DFT results

Within r2SCAN meta-GGA, Bi2 O4 Zn1 [P4_2/mbc, tetragonal] (remark: has imaginary modes; without LO-TO splitting) is found to have a top zone-centre optical mode of 698 1/cm.
Within r2SCAN meta-GGA, Ba1 Ni2 Si2 [Cmcm, orthorhombic] is found to have an intraband plasma frequency Ωp of 3.2 eV, an rms Fermi velocity √⟨v_F²⟩ of 0.49 ×10⁶ m/s, a N_↑(EF) + N_↓(EF) of 0.32 per eV per atom, a dimensionless electron–phonon coupling (EPC) strength λ of 0.21, a transport e-ph coupling strength (λtr) of 0.24 and a phonon energy ħω where cumulative λtr(ω) reaches λtr/2 of 18 meV.
Al1 Ca6 N5 [P6_3/mcm, hexagonal] was studied in r2SCAN meta-GGA, where its formation energy from the elements equals -1.09 eV/atom.
Electrons as charge carriers in Ga1 In1 S2 Se2 Zn1 [P1, triclinic] was studied in HSE06+SOC, where its S (600 K, doping 1e+18 cm⁻³) equals -381 μV/K, its S (600 K, doping 1e+19 cm⁻³) equals -194 μV/K and its S (600 K, doping 1e+20 cm⁻³) equals -63 μV/K.
Within r2SCAN meta-GGA, Pd8In2S [P4/mmm] is found to have a critical temperature Tc (Coulomb pseudopotential μ* = 0.10) of 0.00 K and a critical temperature Tc (Coulomb pseudopotential μ* = 0.16) of 0.00 K.
Within r²SCAN and HSE06, O4 Ru1 Y1 [P2_1/c, monoclinic] is found to have a static dielectric constant ε0 of 31.1.
Within r²SCAN+SOC, holes in sillimanite (Al2SiO5) [Pnma] is found to have a S (300 K, doping 1e+18 cm⁻³) of 730 μV/K, a S (300 K, doping 1e+19 cm⁻³) of 532 μV/K, a S (300 K, doping 1e+20 cm⁻³) of 334 μV/K and a S (300 K, doping 1e+21 cm⁻³) of 148 μV/K.
Within r²SCAN+rVV10, α-beryllium dichloride [Ibam, orthorhombic] is found to have a volume per atom of 21.7 Å3/atom. When it is measured, the volume is 22.58 Å³/atom (diffraction).
Ir1 Mg3 [P6_3/mmc, hexagonal] was studied in r2SCAN meta-GGA (remark: has imaginary modes; without LO-TO splitting), where its top zone-centre optical mode equals 340 1/cm.
BaCaFe4O8 [P-31m] (at 300 K) was studied in r²SCAN+U, where its κ_lat (a axis) equals 2.6 W/(m·K), its κL,b equals 2.6 W/(m·K) and its κph ∥ c equals 2.7 W/(m·K).
Within r²SCAN+rVV10, Ba1 F8 O2 V2 [P-1, triclinic] is found to have a vibrational contribution to the free energy at 50 K of 61 meV atom⁻¹, a vibrational contribution to the free energy at 100 K of 59 meV atom⁻¹, a vibrational contribution to the free energy at 200 K of 47 meV atom⁻¹, a vibrational contribution to the free energy at 298 K of 26 meV atom⁻¹, a vibrational contribution to the free energy at 600 K of -73 meV atom⁻¹ and a vibrational contribution to the free energy at 1000 K of -261 meV atom⁻¹.
Within r2SCAN meta-GGA, Al11 Ge1 Zr4 [Pmmm, orthorhombic] is found to have a Drude plasma frequency in the a direction of 4.8 eV, an ωp (E ∥ b) of 4.7 eV and a Drude plasma energy ħω_p in the c direction of 3.2 eV.
Ag3 F7 Ni1 [C2/m, monoclinic] was studied in PBEsol+U (remark: has imaginary modes), where its high-frequency dielectric constant ε∞ equals 18.3, its refractive index n equals 4.28, its Δn equals 4.746, its normal-incidence reflectivity from ε∞ equals 0.386, its electronic polarizability equals 30.2 Å³ per formula unit and its maximum polar-mode LO frequency ωLO equals 516 1/cm.
Ag1 P1 S4 Zn1 [I-4, tetragonal] was studied in r2SCAN meta-GGA, where its average self-force constant of Ag equals 50 N/m, its average self-force constant of Zn equals 102 N/m, its average self-force constant of P equals 351 N/m and its average self-force constant of S equals 161 N/m.
As1 C1 V2 [P6_3/mmc, hexagonal] was studied in r2SCAN meta-GGA, where its dω_max/dP equals 4.2 cm-1/GPa, its Grüneisen parameter γi of the highest-wavenumber mode equals 1.42, its min. Grüneisen γ (modes ≥ 50 cm-1) equals 1.15 and its bulk modulus B equals 214 GPa.
Within r2SCAN meta-GGA, Ag1 Al1 Cr4 Se8 [F-43m, cubic] is found to have a max. phonon frequency of 331 1/cm, a highest LO phonon frequency at Γ of 330 1/cm, a mean phonon frequency of 182 1/cm, a θD (from mean phonon frequency) of 348 K, a largest phonon band gap of 22 1/cm and a zero-point vibrational energy of 33.8 meV atom⁻¹.